We ran HSE03 on GeMnO6Sr2 (P-3m1, trigonal) (remark: not the ground state) and found that its largest local spin magnetic moment μ_spin is 2.609 Bohr magnetons.
When CuPt2 (I4/mcm, tetragonal) is calculated with LDA (VWN), the computed band-gap energy is 0.00 eV.
We ran GGA-PBEsol on CdMg2O5Zn2 (Imm2, orthorhombic) and found that its polycrystalline shear modulus in the Voigt-Reuss-Hill approximation is 34.41 GPa, its isotropic Young's modulus in the Voigt–Reuss–Hill (VRH) scheme is 94.59 GPa, its Hill-averaged Poisson ratio is 0.374, its isotropic aggregate VP is 5.916 km/s and its shear sound speed (polycrystalline) is 2.651 km/s.
We ran GGA-PBE on Dy2Fe4Ge8Mn (P-3m1, trigonal) and found that its lattice constant a is 4.051 Å and its unit-cell edge length c is 16.70 Å.
We ran GGA-PBE on KO3Br (R3m) (+2.4% uniaxial strain along [1-100]) (remark: doubtful) and found that its unit-cell edge length c is 8.715 Å. As measured, unstrained KO3Br (R3m) has a = 6.01, c = 8.162 Å (295 K, powder X-ray diffraction).
When Ni3Pd (Cmmm, orthorhombic) is calculated with GGA-PBE, the V/N is 12.3 Å^3/atom.
When B2CoFe (P21/m, monoclinic) (-3% biaxial strain in the (100) plane, other dimensions held) is calculated with GGA-PBEsol, the average nearest-neighbor distance ⟨dNN⟩ is 1.916 Å, the minimum first-shell distance around Co is 2.038 Å and the longest Co bond length in the first coordination shell is 2.100 Å.
When β-quartz silica (+3% uniaxial strain along [1-100]) is calculated with non-SCC DFTB (tight binding), the V/N is 13.1 Å^3/atom. Experiment gives unstrained SiO2 (P6222) a volume of 13.23 Å³/atom (diffraction).
When WAs (I41md) is calculated with revTPSS, the V/N is 16.0 Å^3/atom.
When AuGaCl4 (C2/m) (at 2 GPa) is calculated with HSE, the computed band-gap energy is 3.35 eV.
When Al4As3P (Amm2, orthorhombic) (-2.4% biaxial strain in the (001) plane, other dimensions held) is calculated with r²SCAN, the computed smallest direct gap is 1.718 eV.
We ran GGA-PBEsol on In3NAs2 (Imm2) (+2% biaxial strain in the (001) plane) and found that its longest As bond length in the first coordination shell is 2.663 Å and its out-of-plane strain ε⊥ for the (001) orientation is -2.651 %.